Simulation summary

cubic WN2 (space group Fd-3m, no. 227); DFT (PBEsol); lowest ω_opt(Γ) (< 0 if imaginary): 80.73 cm^-1
tetragonal BePbN2 (space group I-42d, no. 122); HLE16; average electron effective mass: 0.15 m_0
tetragonal TiNbWAl (space group P4mm, no. 99); hybrid DFT (HSE06) (remark: doubtful: it includes the strain energy of another functional's geometry); formation energy from the elements: -0.27 eV per atom
cubic TiNbRu2 (space group Fm-3m, no. 225); DFT-LDA; avg. Fermi velocity vF: 3.269 10⁵ m/s; Hill shear modulus: 72.87 GPa; E_VRH: 199.8 GPa; elastic constant C11: 335.3 GPa; elastic constant C12: 220.2 GPa; elastic constant C44: 85.32 GPa
TaTi2Al4 (space group I4/mmm); hybrid DFT (HSE06); B0: 135 GPa
Hf4AlC2As (space group P-6m2); MACE-MPA-0 (machine-learned potential); volume: 16.2 Å³/atom
trigonal TiPt3S8 (space group P-3m1, no. 164); HSE06+D3(BJ); volume: 17.6 Å³/atom
Sn2Ge3C5Si2 (space group P1); DFT (PBEsol); near-Fermi-level density of states (DOS, window half-width ≈ 0.4 eV): 0.035 states/eV per atom
tetragonal ZrPt8 (space group I4/mmm, no. 139); hybrid DFT (HSE06); volume: 15.6 Å³/atom
hexagonal Zr4N2AsSb (space group P-6m2, no. 187); DFT (PBEsol); elastic constant C33: 282.6 GPa; elastic constant C44: 131.6 GPa; VRH Poisson's ratio: 0.305; longitudinal wave velocity of the polycrystalline aggregate: 6.002 km s⁻¹; vt (polycrystal): 3.177 km s⁻¹; Debye temperature (elastic): 417.9 K
trigonal BaCa2P2 (space group P-3m1, no. 164); DFT (PBEsol); formation energy from the elements: -1.14 eV per atom
tetragonal Sr2PtH4 (space group I4/mmm, no. 139); hybrid DFT (HSE06); formation energy from the elements: -0.67 eV per atom
trigonal ScPd2Ga2 (space group P-3m1, no. 164); DFT (PBEsol) (remark: without LO-TO splitting); highest-frequency Γ mode without LO–TO splitting: 245 cm^-1
tetragonal SnGe13 (space group I-4m2, no. 119); rSCAN (remark: doubtful: the gap is so narrow that the bands may be crossed or inverted); calculated minimum direct band gap: 0.057 eV
rhombohedral MnNiF6 (space group R-3, no. 148); DFT (PBEsol); magnetic moment per atom: 0.62 Bohr magnetons per atom [experimental value: saturation moment per atom 0.569 μB (LiSbF6 type, 4.2 K, magnetization vs 1/H)]
α-quartz SiO2 (space group P3221, no. 154); hybrid DFT (HSE06) (remark: doubtful: it includes the strain energy of another functional's geometry); formation energy from the elements: -2.97 eV per atom [experimental value: formation enthalpy -910.4 kJ/mol (α-quartz, single crystal, 298 K)]
rhombohedral CuAuV2O6 (space group R3, no. 146); BLYP (remark: doubtful: the cell and its end members may not have kept one structure); ΔE_mix vs. R-3 CuVO3 and R-3 AuVO3: 26.70 meV/atom
monoclinic Sc2YN3 (space group P21/m, no. 11); AK13 (remark: doubtful); one-third of the trace of the high-frequency dielectric tensor: 9.323; mean long-wavelength refractive index: 3.053
cubic Co3NiSi8 (space group Pm-3m, no. 221); hybrid DFT (HSE06); volume: 12.5 Å³/atom
tetragonal MoNiGe2 (space group P4mm, no. 99), constrained to the MoNiCu2 lattice; DFT (PBEsol) (remark: doubtful); ρ0λ along c: 18.23 10⁻¹⁶ Ω m²
orthorhombic NbMo5 (space group Cmmm, no. 65); hybrid DFT (HSE06); B0: 271 GPa
anatase TiO2 (space group I41/amd), +3% shear strain between [001] and [100]; DFT (PBEsol) (remark: doubtful: the differences between the cells may be largely numerical noise or rounding); static relative permittivity: 50.4 [experimental value: unstrained TiO2 (anatase, I41/amd): static permittivity 31 (298 K, at 1 MHz)]
hexagonal PbAt2 (space group P63mc, no. 186), under uniaxial strain of +2.4% in the [11-20] direction, other dimensions fixed; DFT-LDA (remark: without LO-TO splitting); highest-frequency Γ mode without LO–TO splitting: 112 cm^-1
orthorhombic YGaO3 (space group Pcca, no. 54); DFT (r2SCAN); static relative permittivity: 19.4
rhombohedral MnPtO3 (space group R-3, no. 148); vdW-DF2; magnetic moment per atom: 0.00 Bohr magnetons per atom
normal spinel MgAl2O4, uniaxial [111] strain of -3%; rigid-ion Morse (force field); volume: 9.3 Å³/atom [experimental value: unstrained MgAl2O4 (Fd-3m): volume 9.87 Å³/atom (diffraction)]
orthorhombic Zr2MgIn (space group Pmmm, no. 47); DFT (r2SCAN); formation energy from the elements: -0.22 eV per atom
Heusler-type Mn3Si, uniaxial [001] strain of -1.2%; hybrid DFT (HSE06) (remark: doubtful); energy difference ΔE with respect to the unstrained lattice: 1.172 meV/atom; uniaxial stress σ (positive in tension): -2.656 GPa
Sr3Hf2PbO9 (space group P-3m1); SevenNet-l3i5 (machine-learned potential); volume: 14.6 Å³/atom
orthorhombic YTeI (space group Pmmn, no. 59); rVV10; B0: 23 GPa
monoclinic Ba2CaMoO6 (space group C2/m, no. 12); hybrid DFT (HSE06); calculated minimum direct band gap: 3.640 eV
tetragonal MoV2N (space group P4/nmm, no. 129); DFT (r2SCAN); formation energy from the elements: -0.42 eV per atom